Simulation summary

In the lab, Fe (Im-3m) shows a C44 of 117.8 GPa (single crystal, 300 K) and an ordered moment of 2.18 μB (for Fe, net of 3d and 4s parts, neutron diffraction). Within DFT-LDA, Fe (space group Im-3m) (started as bcc) is found to have a c44 of 153.4 GPa and a maximum site-projected spin moment of 1.917 μ_B.
the strontium calcium hafnium oxide SrCaHf2O6 (space group P4/mmm, No. 123) was studied in MACE-MPA-0 (machine-learned potential), where its c44 equals 66.03 GPa, its ν_VRH equals 0.274, its polycrystalline longitudinal sound velocity equals 6.444 km/s, its transverse acoustic velocity v_T in polycrystalline form equals 3.596 km/s and its Debye temperature (elastic) equals 494.6 K.